Ti2HfCN2 (space group P-3m1) / BLYP / volume 11.0 Å³/atom
ordered Ge0.5Si0.5O2 (space group Cmmm), +3% biaxial strain in the (001) plane, other dimensions held / DFT-PBEsol (remark: without LO-TO splitting) / top optical phonon 802 cm-1
cubic SrRuO3 (space group Pm-3m) / DFT (LDA) / density of states within about 0.2 eV of the Fermi level 0.729 states/eV per atom / spin polarisation near the Fermi level 10.87 % / largest spin moment on one atom 0.744 μB; vs observed: SrRuO3 (perovskite, Pnma): ordered moment 1.4 μB (for Ru, neutron diffraction)
ordered ZnS0.625Se0.375 (space group P3m1), +2% biaxial strain in the (0001) plane / PET-MAD-S 1.6 (machine-learned potential) / volume 21.3 Å³/atom
La6HgInC2 (space group P4/mmm) / DFT-PBEsol / theoretical band gap 0.00 eV
ordered Cd0.5Zn0.5Te (space group P3m1) / Stillinger-Weber (force field) / bulk modulus 49 GPa
Cd3ZnS3Se (space group Ima2) / DFT-PBEsol / volume 24.0 Å³/atom
LaTiO3 (space group P3m1) / DFT-PBE / energy of formation -2.89 eV/atom
SiO2 (space group Cmcm), +1% biaxial strain in the (100) plane / DFT (r2SCAN) / longest distance from O to its first shell of neighbours 1.614 Å / strain normal to the (100) plane -3.658 %
ordered TaSi0.5Ge0.5 (space group Pmmm) / DFT (LDA) / energy of formation -0.18 eV/atom
ordered InAs0.5P0.5 (space group P-4m2), -1% uniaxial strain along [001] / PBE+D3 / theoretical band gap 0.00 eV
Pt3NiGeSi3 (space group Pm) / DFT-PBEsol / shortest distance from Pt to its first shell of neighbours 2.345 Å / longest distance from Pt to its first shell of neighbours 2.934 Å
TaW2Mo (space group C2/c) / DFT-PBEsol / energy of formation -0.08 eV/atom
NiAs-type ScTe / PW91 / energy of formation -1.20 eV/atom
Ba2BiTaO6 (space group Pmm2), +4.5% biaxial strain in the (100) plane / PET-OMAD-S (machine-learned potential) / volume 18.6 Å³/atom
VNbCN (space group P4/mmm), -1.2% biaxial strain in the (001) plane / DFT-PBEsol / density of states within about 0.2 eV of the Fermi level 0.516 states/eV per atom / mean Fermi velocity 5.492 10⁵ m/s / energy relative to the unstrained cell 7.577 meV/atom / mean in-plane stress, positive in tension -10.66 GPa
rutile SnO2 (space group P42/mnm), -0.8% uniaxial strain along [001] / optB88-vdW / volume 12.9 Å³/atom; vs observed: unstrained SnO2 (P42/mnm): volume 11.91 Å³/atom (diffraction)
Mo6PtAl (space group Pm-3), -0.8% biaxial strain in the (110) plane / DFT-PBEsol / energy relative to the unstrained cell 3.029 meV/atom / mean in-plane stress, positive in tension -3.816 GPa
InBP2 (space group P3m1) / r²SCAN+D3(BJ) / density of states within about 0.2 eV of the Fermi level 0.079 states/eV per atom
PdTeSe (space group C2/m), +0.75% uniaxial strain along [010] / DFT-PBE / lattice constant a 11.95 Å / lattice constant b 3.983 Å / lattice constant c 6.844 Å / density 7.590 g/cm³ / mean distance to the nearest neighbour 2.609 Å / shortest distance from Pd to its first shell of neighbours 2.569 Å
Ba2SrSn3O9 (space group P-3m1) / MACE-MPA-0 (machine-learned potential) / shear modulus (Hill average) 83.12 GPa / Young's modulus (Hill average) 206.8 GPa / elastic constant C11 245.9 GPa / elastic constant C12 78.57 GPa / elastic constant C13 80.32 GPa / elastic constant C33 241.0 GPa
GaGe2SbS5, sheet / DFT (r2SCAN) / theoretical band gap 0.61 eV
NbO2 (space group C2/m) / vdW-DF2 / energy of formation -2.84 eV/atom; vs observed: NbO2 (I41/a): formation enthalpy -796.2 kJ/mol, or -2.751 eV/atom (298 K)
fluorite-type PtIn2 / RPBE / lowest optical phonon at the zone centre (negative if imaginary) 121.9 cm⁻¹